Simulation summary

BaSrZrSnO$_6$ (No. 216), +2.4% (001) biaxial strain | SevenNet-l3i5+D3(BJ) (machine-learned potential) | E(ε) − E(0): 15.96 meV atom⁻¹ | mean biaxial stress (tension positive): 7.052 GPa
rock-salt zinc oxide (No. 225), +4.5% (001) biaxial strain | GW (G₀W₀@PBE) | calculated bandgap: 1.61 eV [measured: unstrained ZnO (hexagonal): band gap = 3.2 eV (300 K, direct)]
BaMn2As2 (I4/mmm) | MACE-MPA-0 (machine-learned potential) | V/N: 20.5 A^3/atom
δ-hafnium nitride | PBEsol | V/N: 11.4 A^3/atom [measured: volume = 11.53 Å³/atom (diffraction)]
ordered AlTe$_{0.25}$Se$_{0.5}$S$_{0.25}$ (No. 156) | PBE+D3(BJ) | harmonic average of the effective mass of holes over crystal directions: 0.311 mₑ
Ca$_2$H$_2$ClBr (No. 99), -3% (001) biaxial strain | GW (G₀W₀@PBE) | calculated E$_g$ (direct): 6.192 eV
delta-tungsten mononitride, [1-100] axis strained uniaxially by +0.5% | PET-OMat-S (machine-learned potential) | wavenumber of the lowest-lying optical phonon at the Brillouin zone centre (negative if imaginary): 323.8 cm⁻¹
IrPt$_2$NiGe$_2$ (No. 115) | SevenNet-l3i5 (machine-learned potential) (remark: without LO-TO splitting) | ω$_{max}$(Γ): 264 cm⁻¹
hcp Ni (P63/mmc) | RPBE | density of states within about 0.2 eV of the Fermi energy: 2.115 states/eV per atom | spin polarization ratio near the Fermi energy: -83.68 % | max. atomic spin moment m$_s$: 0.642 μ_B [measured: Ni (Fm-3m): ordered moment = 0.62 μB (for Ni, neutron scattering)]
Hg$_2$ZnS$_2$Se (No. 156), [1-100] axis strained uniaxially by -1% | PBE | V/N: 25.6 A^3/atom
rutile vanadium dioxide, +0.8% (001) biaxial strain | PBEsol | perpendicular strain ε$_⊥$ along the (001) normal: -0.562 %
BaZnAsF (No. 129) | SevenNet-l3i5+D3(BJ) (machine-learned potential) | heat of formation: -1.93 eV per atom
magnesium alanate (MgAl$_2$H$_8$), isolated sheet, +1% in-plane biaxial strain | PBEsol | electron affinity (EA): 3.33 eV
In$_4$AlNP$_4$ (No. 160) | r²SCAN | ρ: 4.592 g/cc | mean NN distance: 2.402 Å | length of lattice vector a: 3.983 Å | c-axis lattice parameter: 49.29 Å | mean distance between the In site and its first-shell neighbors: 2.479 Å
SiAs$_2$O$_7$ (No. 176), constrained to the SiP$_2$O$_7$ lattice | HSE06@PBE | calculated E$_g$ (direct): 5.476 eV
rutile titanium dioxide, shear strain of +1.5% between the [100] and [001] directions | mBJ | calculated E$_g$ (direct): 2.743 eV [measured: unstrained TiO2 (rutile, P42/mnm): smallest direct gap = 3.2 eV]
L10-ordered MnGa | r²SCAN (remark: without LO-TO splitting) | ω$_{max}$(Γ): 247 cm⁻¹
Sc$_2$NbVMg$_4$Sb$_4$ (No. 21) | PBEsol | V/N: 20.9 A^3/atom
ordered Mg$_{0.5}$Zn$_{0.5}$SiN$_2$ (No. 4), [100] axis strained uniaxially by +0.8% | PBE+D3 | electron effective mass: 0.35 mₑ
ordered Na$_{0.5}$Li$_{0.5}$NbO$_3$ (No. 146), [0001] axis strained uniaxially by -2% | PBEsol | E(ε) − E(0): 2.721 meV atom⁻¹ | σ (uniaxial, tension positive): -3.573 GPa
ZrTaTi$_2$Ge$_2$Si$_6$ (No. 5) | LDA | density of states within about 0.4 eV of the Fermi energy: 0.288 states/eV per atom
NbMo$_2$HfS$_8$ (No. 187) | LDA | density of states within about 0.4 eV of the Fermi energy: 0.276 states/eV per atom
Mg (C2/m) | PET-OMat-S (machine-learned potential) | V/N: 22.7 A^3/atom [measured: Mg (P63/mmc): volume = 23.79 Å³/atom (diffraction)]
w-aluminum nitride, [1-100] axis strained uniaxially by -0.5% | PBEsol | V/N: 10.4 A^3/atom [measured: unstrained AlN (P63mc): volume = 10.43 Å³/atom (diffraction)]